Computed values

Q: What does PBE give for hexagonal molybdenum mononitride (P6₃/mmc, No. 194)?
A: The volume per atom is 10 Å3/atom.
When MoN (P63mc) is measured, the volume is 10.01 Å³/atom (diffraction).

Task: estimate the PBEsol result for tetragonal Ta₃SbO₁₀ (P4mm, No. 99) (P = 9 GPa).
Answer: volume per atom 18 Å3/atom

Task: estimate the GFN1-xTB (tight binding) result for orthorhombic W₃MoSe₈ (Imm2, No. 44) ((010)-plane biaxial strain: -1.6%).
Answer: volume per atom 19 Å3/atom

Q: What does PBE+U give for rhombohedral Na₆Cr₇O₁₄ (R3̄, No. 148)?
A: The volume per atom is 11 Å3/atom.

Task: estimate the MACE-MPA-0 (machine-learned potential) result for monoclinic Ru₂Ni (C2/m, No. 12).
Answer: volume per atom 13 Å3/atom

Q: What does MACE-MPA-0 (machine-learned potential) give for orthorhombic Hg₂ZnTe₃ (Imm2, No. 44) (-0.75% uniaxial strain parallel to [100])?
A: The volume per atom is 34 Å3/atom.

Q: What does LDA give for GeTi3O8 (R3m)?
A: The volume per atom is 23 Å3/atom.

Q: What does PET-OMAD-S (machine-learned potential) give for Sn2GeSi (R3m) (-2% uniaxial strain along [0001])?
A: The volume per atom is 27 Å3/atom.

Task: estimate the SevenNet-l3i5 (machine-learned potential) result for Ba2SrTi3O9 (Cmmm).
Answer: volume per atom 13 Å3/atom

Task: estimate the rigid-ion Morse (force field) result for anatase-type stannic oxide (I4₁/amd, No. 141).
Answer: volume per atom 13 Å3/atom
In the lab, SnO2 (P42/mnm) shows a volume of 11.92 Å³/atom (diffraction).

Q: What does PBE give for rhombohedral PbGa (R3̄m, No. 166)?
A: The volume per atom is 26 Å3/atom.

Q: What does GFN1-xTB (tight binding) give for zinc-blende GaAs (F-43m)?
A: The volume per atom is 24 Å3/atom.
Measurements on it find a volume of 22.59 Å³/atom (diffraction).

Task: estimate the SevenNet-l3i5+D3(BJ) (machine-learned potential) result for tetragonal Ba₂ZrPbO₆ (P4/mmm, No. 123).
Answer: volume per atom 16 Å3/atom

Q: What does r²SCAN give for ScTaO4 (Cmc21) (-1.5% uniaxial strain along [010])?
A: The volume per atom is 13 Å3/atom.

Q: What does LDA give for Al4PAs3 (Pmm2)?
A: The volume per atom is 22 Å3/atom.

Task: estimate the PBEsol result for monoclinic Sn₂GeSi₃N₈ (Pm, No. 6) ((001)-plane biaxial strain: +1.2%).
Answer: volume per atom 13 Å3/atom

Q: What does PET-OMAD-S (machine-learned potential) give for Cd2ZnS2Se (Imm2) (-2.4% biaxial strain in the (010) plane)?
A: The volume per atom is 23 Å3/atom.

Task: estimate the r²SCAN result for monoclinic Mg₂SnSiN₄ (C2, No. 5) (P = 8 GPa).
Answer: volume per atom 12 Å3/atom

Q: What does EAM (force field) give for hexagonal AlCu (P6̄m2, No. 187) (+1% uniaxial strain parallel to [11̄00])?
A: The volume per atom is 13 Å3/atom.
Measurements on unstrained AlCu (C2/m) find a volume of 14.03 Å³/atom (diffraction).

Q: What does MACE-MPA-0 (machine-learned potential) give for rhombohedral LaPb₂TaO₆ (R3̄, No. 148) (R3̄ ordered phase, 73% dissimilar pairs)?
A: The volume per atom is 16 Å3/atom.

Q: What does CHGNet 0.3.0 (machine-learned potential) give for MnP-type NiSi (Pnma) (-1.2% uniaxial strain along [001])?
A: The volume per atom is 12 Å3/atom.
Experimentally, unstrained NiSi (Pnma) has a volume of 12.15 Å³/atom (diffraction).

Q: What does MACE-MPA-0 (machine-learned potential) give for cubic Mg₂Bi (Fm3̄m, No. 225)?
A: The volume per atom is 30 Å3/atom.

Task: estimate the LDA result for CsGaOSe (Pmm2) (at 1.5 GPa).
Answer: volume per atom 24 Å3/atom

Q: What does MACE-MPA-0 (machine-learned potential) give for Li2AgAl3O6 (C2/m) (-1.6% biaxial strain in the (001) plane)?
A: The volume per atom is 9 Å3/atom.

Q: What does PET-MAD-S 1.6 (machine-learned potential) give for orthorhombic HfTiN (Cmmm, No. 65) ((001)-plane biaxial strain: +3%)?
A: The volume per atom is 14 Å3/atom.

Q: What does Stillinger-Weber (force field) give for orthorhombic CdHgZnSe₃ (Imm2, No. 44)?
A: The volume per atom is 26 Å3/atom.

Task: estimate the MEAM (force field) result for orthorhombic Fe₂CoNi₅ (Pmmm, No. 47).
Answer: volume per atom 11 Å3/atom

Q: What does MACE-MPA-0 (machine-learned potential) give for monoclinic Hf₃NbO₈ (P2/m, No. 10)?
A: The volume per atom is 13 Å3/atom.

Task: estimate the rev-vdW-DF2 result for orthorhombic MgSnO₂ (Imma, No. 74) (P = 2 GPa).
Answer: volume per atom 16 Å3/atom

Q: What does PBEsol give for L10 NiFe (P4/mmm) (at 6 GPa)?
A: The volume per atom is 10 Å3/atom.
Experimentally, NiFe (P4/mmm) at ambient pressure has a volume of 11.49 Å³/atom (diffraction).

Q: What does rigid-ion Morse (force field) give for BaCa2Ti3O9 (Cmmm)?
A: The volume per atom is 12 Å3/atom.

Q: What does PBE+D3(BJ) give for In2BiF (P4/nmm) (-0.8% biaxial strain in the (001) plane)?
A: The volume per atom is 25 Å3/atom.